{"compound": "B₄AsN₃", "space_group": "P4̄3m", "method": "GFN1-xTB (tight binding)", "mean atomic volume [Å^3/atom]": 7.7}
{"compound": "Li₂CuAuO₂", "space_group": "Fmmm", "method": "PBEsol", "mean atomic volume [Å^3/atom]": 12.1}
{"compound": "Nb₂O₅", "space_group": "Pbam", "method": "PBE", "mean atomic volume [Å^3/atom]": 17.8, "measured": "Nb2O5 (C2/c): volume = 11.91 Å³/atom (diffraction)"}
{"compound": "Mg3Zn4CdS8", "space_group": "Pm", "method": "LDA", "mean atomic volume [Å^3/atom]": 20.5}
{"compound": "ZrSn3GeC3", "space_group": "R3m", "method": "PET-MAD-S 1.6 (machine-learned potential)", "mean atomic volume [Å^3/atom]": 18.9}
{"compound": "Al2AsSb", "space_group": "R3m", "method": "MACE-MPA-0 (machine-learned potential)", "mean atomic volume [Å^3/atom]": 26.4}
{"compound": "diamond-cubic Ge", "space_group": "Fd3̄m", "method": "optB88-vdW", "mean atomic volume [Å^3/atom]": 24.4, "measured": "volume = 22.63 Å³/atom (diffraction)"}
{"compound": "Pb₂SbAs₃O₁₂", "space_group": "P312", "method": "PBEsol", "mean atomic volume [Å^3/atom]": 13.2}
{"compound": "CaGa₄O₇", "space_group": "C2/c", "method": "MACE-MPA-0+D3(BJ) (machine-learned potential)", "mean atomic volume [Å^3/atom]": 13.8, "measured": "volume = 13.36 Å³/atom (diffraction)"}
{"compound": "Ba₂TiVO₆", "space_group": "P4/mmm", "method": "PET-OMat-S (machine-learned potential)", "mean atomic volume [Å^3/atom]": 13.0}
{"compound": "rocksalt LaTe", "space_group": "Fm3̄m", "method": "PBEsol", "mean atomic volume [Å^3/atom]": 32.5, "measured": "volume = 32.91 Å³/atom (diffraction)"}
{"compound": "TiAg₃", "space_group": "Pm3̄m", "method": "EAM (force field)", "mean atomic volume [Å^3/atom]": 17.3}
{"compound": "Sn2S3Se", "space_group": "R-3m", "method": "r²SCAN", "mean atomic volume [Å^3/atom]": 24.6}
{"compound": "Li9Sb2As", "space_group": "Cmcm", "method": "AM05", "mean atomic volume [Å^3/atom]": 18.4}
{"compound": "B2 ScAl", "space_group": "Pm-3m", "method": "PBE", "mean atomic volume [Å^3/atom]": 19.3}
{"compound": "NaLiTa₂O₆", "space_group": "R3", "method": "MACE-MPA-0 (machine-learned potential)", "mean atomic volume [Å^3/atom]": 11.7}
{"compound": "galena (PbS)", "space_group": "Fm3̄m", "method": "PBEsol", "mean atomic volume [Å^3/atom]": 25.8, "measured": "volume = 26.06 Å³/atom (250 K, diffraction)"}
{"compound": "Cd₄TeS₃", "space_group": "P4̄3m", "method": "PBE", "mean atomic volume [Å^3/atom]": 28.6}
{"compound": "L12 Fe₃Pt", "space_group": "Pm3̄m", "method": "PBEsol", "mean atomic volume [Å^3/atom]": 12.4, "measured": "volume = 14.49 Å³/atom (diffraction)"}
{"compound": "VMo2NbO8", "space_group": "Pmmm", "method": "PBEsol", "remark": "doubtful", "mean atomic volume [Å^3/atom]": 10.8}
{"compound": "Ga₅AlAs₆", "space_group": "Cm", "method": "PBE", "mean atomic volume [Å^3/atom]": 23.9}
{"compound": "calcite-type InBO₃", "space_group": "R3̄c", "method": "MACE-MPA-0 (machine-learned potential)", "mean atomic volume [Å^3/atom]": 10.9, "measured": "volume = 10.36 Å³/atom (296 K, diffraction)"}
{"compound": "HfGeSi₄N₈", "space_group": "Pm", "method": "MACE-MPA-0 (machine-learned potential)", "mean atomic volume [Å^3/atom]": 11.9}
{"compound": "Sr₂NI", "space_group": "R3̄m", "method": "CHGNet 0.3.0 (machine-learned potential)", "mean atomic volume [Å^3/atom]": 27.8, "measured": "volume = 26.83 Å³/atom (diffraction)"}